{"compound": "LiMgTiNbO₆", "space_group": "R3, rhombohedral", "method": "r2SCANh", "magnetization M [Bohr magnetons per atom]": 0.00}
{"compound": "AgCuSnTe₃", "space_group": "P2₁/m, monoclinic", "method": "r2SCAN+rVV10", "rigidity modulus [GPa]": 12, "Young's modulus E [GPa]": 33}
{"compound": "MnPdPt₂O₆", "space_group": "Cccm, orthorhombic", "method": "r2SCAN+U", "mass density [g cm⁻³]": 9.47, "energy relative to competing phases [meV/atom]": 59, "density of states at the Fermi level [per eV per atom]": 0.26}
{"compound": "In₆MoO₁₂", "space_group": "R3̄, rhombohedral", "method": "r2SCAN meta-GGA", "largest eigenvalue of κ_lat (r2SCAN, phonon BTE, T = 300 K) [W/mK]": 7.27}
{"compound": "Ni3InGaGe", "space_group": "P-6m2", "method": "r2SCAN meta-GGA", "calculated band gap [eV]": 0.00}
{"compound": "CdBr", "space_group": "P6₃/mmc, hexagonal", "method": "HSE06+D3", "mean atomic volume [Å³/atom]": 29.8}
{"compound": "NaBO2", "space_group": "R-3c", "system": "temperature: 300", "method": "Boltzmann equation in PET-MAD, on a structure that the potential relaxed and DFT didn't", "mean phonon thermal conductivity κph at 300 K from the Peierls-Boltzmann equation with a learned interatomic potential [W/mK]": 1.15, "highest principal lattice thermal conductivity at 300 K from the Peierls–Boltzmann equation with a machine-learned force field [W/mK]": 1.22, "min. principal κL (300 K, BTE, MLIP) [W/mK]": 1.00, "anisotropy factor κ_lat(max)/κ_lat(min) at T = 300 K from the BTE with MLIP force constants": 1.22, "direction-averaged LTC in the isotopically pure limit at 300 K (MLP-based phonon BTE) [W/mK]": 1.18, "mean frequency-normalised phonon linewidth at 300 K from MLIP-based Boltzmann transport [%]": 7.50}
{"compound": "Al9O12(NO2)F2", "space_group": "P-1", "method": "HSE06 hybrid DFT", "calculated direct gap Eg^dir [eV]": 4.87}
{"compound": "ZrNb₂", "space_group": "Fd3̄m, cubic", "method": "r2SCAN+D4", "bulk modulus B0 [GPa]": 143}
{"compound": "CaBeF₄", "space_group": "I4₁/a, tetragonal", "system": "temperature: 300", "method": "HSE06 hybrid DFT", "κL,c (300 K, BTE, HSE06) [W/mK]": 3.00}
{"compound": "CsF₃", "space_group": "R3̄m, rhombohedral", "method": "HSE06 hybrid DFT", "calculated direct gap Eg^dir [eV]": 4.10}
{"compound": "KMoO2", "space_group": "R-3m", "system": "temperature: 300", "method": "r2SCAN+U", "remark": "without scattering by spins", "largest eigenvalue of κ_lat (r2SCAN+U, phonon BTE, T = 300 K) [W/mK]": 14.45, "directionally averaged isotopically pure lattice thermal conductivity κ_lat at 300 K from the Boltzmann transport equation with r²SCAN+U [W/mK]": 12.01, "r2SCAN+U phonon thermal conductivity in the a direction at 300 K from Boltzmann transport theory [W/mK]": 14.45, "κ_lat,b (300 K, BTE, r²SCAN+U) [W/mK]": 14.45, "r²SCAN+U Boltzmann transport lattice thermal conductivity κ_lat along [001] at 300 K [W/mK]": 5.82}
{"compound": "VO₂(M1)", "system": "temperature: 300", "measured": "thermal conductivity = 3.5 W/(m K) (polycrystal, 99% dense, 295 K, laser flash)", "method": "Boltzmann equation in r2SCAN+U", "remark": "without scattering by spins", "isotropically averaged lattice contribution to the thermal conductivity at 300 K (DFT+U, r2SCAN functional) [W/mK]": 5.50, "lowest directional κL at 300 K (r2SCAN+U, phonon BTE) [W/mK]": 5.07, "r2SCAN+U Boltzmann-transport phonon thermal conductivity anisotropy factor (highest/lowest direction) at T = 300 K": 1.18}
{"compound": "Sc₂Ta₂C₃N", "space_group": "I4/mmm, tetragonal", "method": "r2SCAN, from the optical spectrum", "ħω_p (Drude) [eV]": 4.94}
{"compound": "Ni(BrO₃)₂", "space_group": "P3, trigonal", "method": "r2SCAN+U", "bulk modulus B0 [GPa]": 34}
{"compound": "Mo2SiSe2S4", "space_group": "P-3m1", "system": "temperature: 300", "method": "r2SCAN+rVV10", "largest eigenvalue of κ_lat (r2SCAN, phonon BTE, T = 300 K) [W/mK]": 55.16, "isotopically pure average lattice thermal conductivity at 300 K (r2SCAN, BTE) [W/mK]": 40.81, "fractional four-phonon contribution to the inverse lifetime of heat-carrying phonons at 300 K from Boltzmann transport theory at the r2SCAN level [%]": 2.0, "cutoff MFP giving half of the total lattice thermal conductivity at 300 K by the BTE with the r2SCAN meta-GGA [nm]": 111.7, "r2SCAN phonon thermal conductivity in the a direction at 300 K from Boltzmann transport theory [W/mK]": 55.16, "BTE-calculated b-direction phonon thermal conductivity κph at 300 K in r2SCAN [W/mK]": 55.16}